DFT results

GGA-PBEsol run on orthorhombic AsCuSe(100) slab [Pnma], t_film = 11.6 Å finished: density of states within about 0.2 eV of the Fermi energy = 0.086 states/eV per atom
HISS run on Fe3CoPt4 [P4/mmm], (110) surface, 7.6 Å film (remark: doubtful: the cells may be in different spin or electronic states, so their differences needn't come from the stated change) finished: net magnetization = 1.75 μB per atom
r2SCAN+SOC run on Nb8Pd [Fmmm], (001) surface, 20.6 Å film finished: work function φ = 4.58 eV
HSE run on orthorhombic cesium yttrium mercury selenide CsYHgSe3(110) slab [Cmcm], t_film = 12.2 Å finished: theoretical E_gap = 2.91 eV [lab value: bulk CsYHgSe3 (Cmcm): band gap 2.54 eV (single crystal, (001) face, single-crystal optical absorption)]